Computed values

formula	space group	system	lab value	functional	result
Ca3Cd2Cu2As4	P-3m1	-2.25% biaxial strain in the (11-20) plane	-	PET-MAD-S 1.6+D3(BJ) (machine-learned potential)	V/N 20 Å³/atom
Al6SbAsTe4	C2/m	-	-	PET-MAD-S 1.6 (machine-learned potential)	V/N 23 Å³/atom
ε-Ti2N	-	-	volume 12.37 Å³/atom (diffraction)	MACE-MPA-0 (machine-learned potential)	V/N 12 Å³/atom
Al2B6N5P3	P3m1	-4.5% biaxial strain in the (0001) plane	-	PBEsol	lowest zone-center optical phonon frequency (negative if imaginary) 52.92 1/cm
CsNa2BiBr6	R3	+1.2% biaxial strain in the (0001) plane	-	PBEsol	theoretical min. direct gap 3.607 eV
FrLuTe2	P6_3/mmc	-	-	PBEsol	harmonic average of the effective mass of holes over crystal directions 0.356 mₑ; VRH shear modulus G 17.80 GPa; Young's modulus (Voigt–Reuss–Hill average) 44.71 GPa; C11 49.09 GPa; C12 18.51 GPa
Lu2PtAg	P4/mmm	-	-	SCAN	theoretical band gap Eg 0.0 eV
SiTe2	Ibam	-	-	rVV10	V/N 35 Å³/atom
BaSr2NiSi2O8	P-3m1	-	-	r2SCAN	magnetic moment per atom 0.1 μB/atom
Zr5AlC2	P-6m2	-	-	PET-OMAD-S (machine-learned potential)	bulk elastic modulus 107 GPa
Sc4Ga7Si	Cm	-	-	r2SCAN	average DOS within approximately ±0.4 eV of the Fermi level 0.553 states/eV per atom; highest phonon frequency at q = 0 for the cell used in the calculation 277.4 1/cm; energy of mixing ΔE_mix (reference states: ScSi2 and ScGa2, both in space group Cmcm) 29.09 meV per atom
CaAu2AgZn2	P-3m1	-3% biaxial strain in the (0001) plane	-	LDA	average DOS within approximately ±0.2 eV of the Fermi level 0.362 states/eV per atom; energy relative to the unstrained structure 18.73 meV per atom; half-trace of the in-plane stress tensor (compression negative) -5.748 GPa
OsAsSb	Pmn21	-	-	PBEsol	E_f -0.1 eV atom⁻¹
tetragonal YSi2	-	+3% biaxial strain in the (110) plane	unstrained YSi2 (P6/mmm): volume 17.53 Å³/atom (diffraction)	HSE06	V/N 20 Å³/atom
Zr2NbMo5	C2/m	-	-	r2SCAN	λep 0.593; mean free path of electrons at 300 K 6.468 nm
Pt2SSe	P-4m2	-	-	PBEsol	C33 296.7 GPa; C44 22.03 GPa; Hill-averaged Poisson ratio 0.403; polycrystalline longitudinal sound velocity 4.016 km/s; polycrystalline shear wave velocity 1.618 km/s; Debye temperature from elastic constants 201.8 K